Calculated properties

## Nd2Zr2O7 (space group Fd-3m)
HSE06+D3 results
heat of formation: -3.65 eV atom⁻¹
expt.: formation enthalpy -967.24 kcal/mol (298 K)

## MnB4 (space group P21/c)
B3LYP results
heat of formation: -0.03 eV atom⁻¹

## A15 niobium stannide
HSE results
heat of formation: -0.27 eV atom⁻¹
expt.: NbSn0.3333 (alloy, Pm-3n): formation enthalpy -21.59 kJ/mol (298 K, Knudsen effusion mass spectrometry at high temperature)

## rocksalt europium monosulfide
r²SCAN+D4 results
heat of formation: -2.49 eV atom⁻¹
expt.: formation enthalpy -443.5 kJ/mol, or -2.298 eV/atom (rock-salt, 298 K)

## C40 NbSi2 (space group P6222)
HSE results
heat of formation: -0.62 eV atom⁻¹
expt.: formation enthalpy -138 kJ/mol (298 K)

## layered perovskite distrontium ruthenate
BEEF-vdW results
heat of formation: -2.14 eV atom⁻¹

## GdAs (space group Fm-3m)
r²SCAN results
heat of formation: -1.75 eV atom⁻¹
expt.: formation enthalpy -74.4 kcal/mol (NaCl structure)

## galenobismutite (PbBi2S4)
HSE results
remark: it relaxed far from the starting structure
heat of formation: -0.41 eV atom⁻¹

## Pb7O4(BO3)Br3 (space group C2/c)
r²SCAN results
heat of formation: -1.46 eV atom⁻¹

## B2 TiOs
r²SCAN results
heat of formation: -0.81 eV atom⁻¹

## cristobalite-like boron phosphate
r²SCAN+D4 results
heat of formation: -2.51 eV atom⁻¹

## L12 PdCu3
r²SCAN+D4 results
heat of formation: -0.09 eV atom⁻¹

## Magnéli phase V5O9 (space group P-1)
PBE+D3 results
heat of formation: -2.34 eV atom⁻¹
expt.: formation enthalpy -3380.4 kJ/mol (298 K)

## Cs2CuNbSe4 (space group Fddd)
r²SCAN+D4 results
heat of formation: -1.15 eV atom⁻¹

## marcasite-type osmium diphosphide
optB88-vdW results
heat of formation: -0.51 eV atom⁻¹
expt.: formation enthalpy -33 kcal/mol (298 K)

## ZrW2O8 (space group P213)
r²SCAN+D3 results
remark: D3 may have made this false
heat of formation: -2.64 eV atom⁻¹